Simulation summary

PbZn2PSb (P4mm), P = 2 GPa | LDA | density of electronic states g(E) within roughly 0.2 eV on either side of the Fermi level 0.382 states/eV per atom
MnB2 (P6/mmm), under biaxial strain of +1.5% in the (0001) plane | LDA | density of electronic states g(E) within roughly 0.4 eV on either side of the Fermi level 0.225 states/eV per atom | maximum site-projected spin moment 2.460 Bohr magnetons; vs observed: unstrained MnB2 (P6/mmm): ordered moment = 2.6 μB (powder, for Mn, neutron diffraction)
hexagonal AgNiO2 (P63/mmc) | r2SCAN | density of electronic states g(E) within roughly 0.2 eV on either side of the Fermi level 0.408 states/eV per atom | spin polarization around the Fermi energy 100 % | maximum site-projected spin moment 0.983 Bohr magnetons; vs observed: AgNiO2 (2H hexagonal, charge-ordered sqrt3 x sqrt3 cell, P6322): ordered moment = 1.522 μB (for Ni, 4 K, neutron powder diffraction)
ordered Al2Te0.5Se0.5P (Fmm2), P = 6 GPa | PBEsol | volume per atom 18.3 Å³ per atom
FePtPdNi (Pmmm) | SevenNet-l3i5 (machine-learned potential) | ΔE_f -0.14 eV per atom
CaV3Rh4O12 (Im-3) | PBE+U | volume per atom 11.0 Å³ per atom
ordered Sn0.25Ge0.625Si0.125 (P3m1) | GFN1-xTB (tight binding) | volume per atom 25.9 Å³ per atom
HfNbNi2 (P4/mmm), P = 9 GPa | PBE | volume per atom 14.6 Å³ per atom
Li4MoCrO8 (Amm2) | PBEsol | ΔE_f -2.11 eV per atom
ScOBiS2 (P4/nmm) | MACE-MPA-0+D3(BJ) (machine-learned potential) (remark: without LO-TO splitting) | highest Γ-point phonon frequency 535 cm⁻¹
ordered Na2Mo0.5W0.5O4 (F-43m) | MACE-MPA-0 (machine-learned potential) | volume per atom 14.1 Å³ per atom
HfVSSe3, sheet | r2SCAN | net magnetic moment μ 0.19 Bohr magnetons per atom
PSeS (C2/m) | PET-OMat-S+D3(BJ) (machine-learned potential) | ΔE_f -0.02 eV per atom
B19 AuCd (Pmma) | TPSS | calculated energy gap 0.00 eV
MnNi2Co (P3m1) | PET-OMat-S (machine-learned potential) | volume per atom 10.8 Å³ per atom
rock-salt CaSe (Fm-3m), at 0.5 GPa | r2SCAN+D4 (remark: without LO-TO splitting) | highest Γ-point phonon frequency 187 cm⁻¹; vs observed: CaSe (Fm-3m) at ambient pressure: highest zone-centre phonon = 168 cm⁻¹ (single crystal, infrared reflection)
ordered CdSe0.5Te0.5 (P3m1) | revTPSS | ΔE_f -0.44 eV per atom
GeSi2N4 (P21/m), +1.6% biaxial strain in the (001) plane | PBE | lattice parameter a 7.914 Å | lattice parameter b 3.030 Å | cell parameter along the c axis 7.782 Å | mass per unit volume 3.811 g/cm³ | mean nearest-neighbour (NN) spacing 1.763 Å | minimum first-shell distance around N 1.740 Å
AgLi7O4 (R-3m) | r2SCAN | calculated energy gap 2.56 eV
H4NiO2BrCl (Cm) | PBE (remark: doubtful) | hole effective mass (harmonic mean over directions) 1.331 m0
FeZnPBr (Pm) | PBE | minimum first-shell distance around P 2.297 Å | largest P–ligand distance in the first coordination shell 2.514 Å
Sn2TiTaO6 (Pmm2) | revTPSS (remark: doubtful: it includes the strain energy of another functional's geometry) | ΔE_f -2.17 eV per atom
MnRuPtPd (Pmmm), on the lattice of MnFePtPd | LDA | density of electronic states g(E) within roughly 0.2 eV on either side of the Fermi level 1.018 states/eV per atom | Fermi-surface average of v_F 3.533 10⁵ m/s | spin polarization around the Fermi energy 35.14 % | maximum site-projected spin moment 2.685 Bohr magnetons
ScTeCl, nanosheet | r2SCAN+rVV10 | hole effective mass (harmonic mean over directions) 1.640 m0
WN (P63mc) | PBEsol (remark: without LO-TO splitting) | highest Γ-point phonon frequency 737 cm⁻¹
V6CN5 (P2/m), under biaxial strain of -1% in the (001) plane | PBEsol | volume per atom 8.4 Å³ per atom
ZrSiC2 (P63mc) | PBEsol | lowest optical-branch frequency at the BZ center (negative for an imaginary mode) 41.90 cm⁻¹
Zn4S3Se (P3m1) | HSE06 | calculated minimum vertical band gap 2.850 eV
wurtzite SiC, P = 15 GPa | PBEsol | volume per atom 9.7 Å³ per atom; vs observed: SiC (P63mc) at ambient pressure: volume = 10.34 Å³/atom (diffraction)
CrN (P63/mmc), lattice fixed to that of MoN | PBE+SOC (remark: doubtful) | density of electronic states g(E) within roughly 0.2 eV on either side of the Fermi level 0.888 states/eV per atom
BaAl2ZrO6 (R32) | PBE | volume per atom 11.2 Å³ per atom
ordered Hg0.75Cd0.25S0.5Te0.5 (P4/mmm) | LDA | volume per atom 23.6 Å³ per atom